PET-MAD-S 1.6 (machine-learned potential) gives orthorhombic ordered Ta₀.₅Nb₀.₅P (Imm2) (remark: without LO-TO splitting) a top zone-centre optical mode of 366 1/cm. MACE-MPA-0 (machine-learned potential) gives cubic BaSrZr₂O₆ (Fm-3m) (remark: without LO-TO splitting) a top zone-centre optical mode of 780 1/cm. CHGNet 0.3.0 (machine-learned potential) predicts that CuO (P42/mmc) (+1.2% uniaxial strain along [001]) (remark: without LO-TO splitting) has a top zone-centre optical mode of 414 1/cm. Experimentally, unstrained CuO (monoclinic (tenorite), C2/c) has a highest zone-centre phonon of 625 cm⁻¹ (powder, 300 K, Raman spectroscopy). DFT (PBE) gives rhombohedral ScGaZnO₄ (R3m) (lattice parameters set to InGaZnO₄ values) (remark: without LO-TO splitting) a top zone-centre optical mode of 592 1/cm. PBE+D3(BJ) gives In2Ga2Se3Te (P3m1) (remark: without LO-TO splitting) a top zone-centre optical mode of 257 1/cm. DFT (PBE) predicts that trigonal HgBe₂STe₂ (P3m1) (remark: without LO-TO splitting) has a top zone-centre optical mode of 571 1/cm. DFT (PBEsol) gives rhombohedral LiAgCl₂ (R-3m) (uniaxial strain ε = -0.8% along [1-100]) (remark: without LO-TO splitting) a top zone-centre optical mode of 277 1/cm. DFT-LDA predicts that trigonal SnSi₅ (P3m1) (+2.4% (0001) biaxial strain, out-of-plane dimension fixed) (remark: without LO-TO splitting) has a top zone-centre optical mode of 482 1/cm.